Crystal & Symmetry & experiment & Method & Average volume per atom [A^3/atom] \\
\hline
YAg & Pm-3m & volume 23.52 Å³/atom (diffraction) & r²SCAN & 24 \\
CsBrCl4 & P-1 & - & r2SCAN+rVV10 & 31 \\